DFT results

Crystal	Symmetry	Case	measured	Functional	Remark	Result
Mo₂S₃Te	P3m1, trigonal	-	-	optB88-vdW	-	computed band-gap energy 0.25 eV
B1 lead selenide	-	-	band gap 0.27 eV (approximate)	GW (G0W0 from PBEsol)	-	computed band-gap energy 0.59 eV
SnWS₄	P2/m, monoclinic	at 1 GPa	-	rev-vdW-DF2	-	volume per atom 20.5 Å³/atom
SnSi₅	P3m1, trigonal	-	-	DFT-PBE	-	G_Hill 48.43 GPa; Hill-averaged Young's modulus 119.3 GPa; elastic stiffness constant C11 141.1 GPa; elastic stiffness constant C12 43.06 GPa; elastic stiffness constant C13 33.88 GPa; elastic stiffness constant C33 162.3 GPa
Ba₂TiSnO₆	Fm-3m, cubic	under biaxial strain of +1.5% in the (110) plane	-	DFT-PBE	without LO-TO splitting	maximum zone-center phonon frequency (no LO-TO splitting) 692 cm⁻¹
InNi₃	Cmmm, orthorhombic	keeping the PdNi₃ lattice	-	revTPSS	-	near-Fermi-level density of states (DOS, window half-width ≈ 0.2 eV) 0.932 states/eV per atom; spin polarization near EF -33.38 %; maximum site-projected spin moment 0.332 μB
In₂PAs	P-4m2, tetragonal	[110]–[001] shear strain: +1.5%	-	r²SCAN+rVV10	-	computed direct band gap 0.527 eV
Ba2ZnTeO6	Fm-3m	+1% biaxial strain in the (001) plane	unstrained Ba2ZnTeO6 (12-layer polytype, R-3m): band gap 3.52 eV (powder, UV-visible absorption)	HSE06@PBE	-	computed band-gap energy 2.30 eV
In₂ClBr	-	2D slab, in-plane strain: +3%, biaxial	-	DFT-PBEsol	doubtful	ionisation energy 4.96 eV
rock-salt InN	Fm-3m	+1.5% biaxial strain in the (001) plane, other dimensions held	unstrained InN (wurtzite, P63mc): band gap 0.7 eV (298 K, approximate)	DFT-PBEsol	-	computed band-gap energy 0.00 eV
Zr2GeSi3	C2	-	-	DFT (r2SCAN)	-	enthalpy of formation -0.52 eV per atom
SrTi₂SnS₆	P4/mmm, tetragonal	at 6 GPa	-	MS2	-	near-Fermi-level density of states (DOS, window half-width ≈ 0.2 eV) 0.211 states/eV per atom
MgBi2TiO6	R3	+1.6% biaxial strain in the (0001) plane	-	DFT (LDA)	-	lattice parameter a 5.611 angstrom; c 13.48 angstrom; mass per unit volume 7.941 g/cc; nearest-neighbor distance averaged over all atoms 2.032 angstrom; shortest center-to-vertex distance in the O coordination polyhedron 1.890 angstrom; longest O–neighbour distance in the first coordination sphere 2.404 angstrom
Ta₆Cr₃Ni₃C₂	Imm2, orthorhombic	-	-	DFT-PBE	-	enthalpy of formation -0.33 eV per atom
SnSi₄C₅	P3m1, trigonal	under biaxial strain of +1% in the (11-20) plane	-	GFN1-xTB (tight binding)	-	volume per atom 11.8 Å³/atom
BaSrZr₂O₆	Amm2, orthorhombic	[100]–[010] shear strain: +3.38%	-	DFT-PBEsol	doubtful	hole effective mass (harmonic mean over directions) 1.284 m0